Simulation summary

We ran LDA on tetragonal RaAuTeF in P4/nmm, #129 and found that its mean atomic volume is 23.8 Å3/atom. When trigonal PtPbAsO6 in P312, #149 is calculated with optB88-vdW, the mean atomic volume is 12.9 Å3/atom. When rhombohedral SnGe6C in R3m, #160 is calculated with HSE06, the mean atomic volume is 21.1 Å3/atom. When corundum-type titanium(III) oxide in R-3c, #167 is calculated with GFN1-xTB (tight binding), the mean atomic volume is 9.5 Å3/atom. When it is measured, the volume is 10.53 Å³/atom (diffraction). When ScAg3As2O8 in C2/m (at 2 GPa) is calculated with HSE06, the mean atomic volume is 13.3 Å3/atom. When monoclinic BaMgB2O5 in C2, #5 ((100) plane strained biaxially by +0.5%) is calculated with HSE12s, the mean atomic volume is 13.2 Å3/atom. When orthorhombic Cu2SnS3 (dicopper tin trisulfide) in Imm2, #44 ((001) plane strained biaxially by -2%) is calculated with HISS, the mean atomic volume is 19.8 Å3/atom. As measured, unstrained Cu2SnS3 (Cc) has a volume of 20.11 Å³/atom (diffraction). We ran TM on V2W in P-3m1 and found that its mean atomic volume is 14.2 Å3/atom.